DFT results

formula & space group & case & functional & remark & result & experiment \\
\hline
Gd2Fe15Ga2C3 & R-3m, No. 166 & - & PBE+U & - & net magnetization 0.7 μB per atom & - \\
InAlO3 & C2/m, No. 12 & - & PBEsol & - & calculated bandgap energy 1.8 eV & - \\
CoNiAl2 & P4/mmm & at 4 GPa & MEAM (force field) & doubtful: it relaxed to a cell whose proportions differ from the given one's by over 8%; without LO-TO splitting & highest optical phonon frequency at Γ 454 cm⁻¹ & - \\
LiAuI4 & P21/c, No. 14 & - & PBE+D3(BJ) & - & effective mass of electrons 0.61 m_0 & - \\
SrCaSn2O6 & P4/mmm, No. 123 & - & r2SCAN & - & ΔE_f -2.4 eV/atom & - \\
rutile tin(IV) oxide & P42/mnm, No. 136 & +3% [001] uniaxial strain, lateral dimensions fixed & PBE & doubtful: the gap is so narrow that the bands may be inverted & hole effective mass m_h* harmonically averaged over directions 1.473 m_0 & - \\
WFe2Al & Fm-3m, No. 225 & - & PBE & not the ground state & ΔE_f -0.2 eV/atom & - \\
VMn3O8 & Pmmm, No. 47 & - & LDA & - & net magnetization 0.3 μB per atom & - \\
Pb3SnTi2O9 & Cm, No. 8 & uniaxial strain ε = -1% along [010] & r2SCAN+SOC & doubtful & effective mass of electrons 1.76 m_0 & - \\
NaCl-type argentous fluoride & - & ε_biax = +0.75% in the (001) plane & PBE & doubtful & density of electronic states g(E) within roughly 0.2 eV on either side of the Fermi level 0.140 states/eV per atom & - \\
HfMn2 & P63/mmc & +1% biaxial strain in the (11-20) plane & LAK & - & calculated bandgap energy 0.0 eV & - \\
MoReS2Se2 & P-6m2 & - & PBE+D3(BJ) & - & density of electronic states g(E) within roughly 0.2 eV on either side of the Fermi level 0.385 states/eV per atom & - \\
magnesium orthogermanate (Mg2GeO4) & Fd-3m, No. 227 & - & HSE06 & - & calculated bandgap energy 5.1 eV & Mg2GeO4 (spinel, Fd-3m): optical gap = 5.1 eV (film, spectroscopic ellipsometry) \\
Ba3ZrTi2O9 & Pmm2 & +1.12% shear strain between [100] and [010] & PBE & - & effective mass of electrons 0.77 m_0 & - \\
thallium indium sulfide-III & P63/mmc, No. 194 & ε_biax = +2% in the (11-20) plane & PBEsol & - & E(ε) − E(0) 4.764 meV/atom; average of the two in-plane principal stresses (tension taken as positive) 1.811 GPa & - \\
cubic perovskite SrNbO3 & - & uniaxial strain ε = -3% along [001] & PET-OMAD-S (machine-learned potential) & - & atomic volume 13 Å3/atom & unstrained SrNbO3 (Pnma): volume = 13.07 Å³/atom (diffraction) \\